Calculated properties

| compound | symmetry | method | atomic volume [Å³/atom] | measured |
|---|---|---|---|---|
| TiHfN2 | No. 187 | DFT-PBEsol | 10.4 | - |
| CoRuSi2 | P4/mmm | DFT-PBEsol | 11.5 | - |
| chalcopyrite SnMgAs2 | - | PW91 | 28.5 | - |
| rocksalt TiN | - | GFN1-xTB (tight binding) | 9.2 | volume = 9.49 Å³/atom (diffraction) |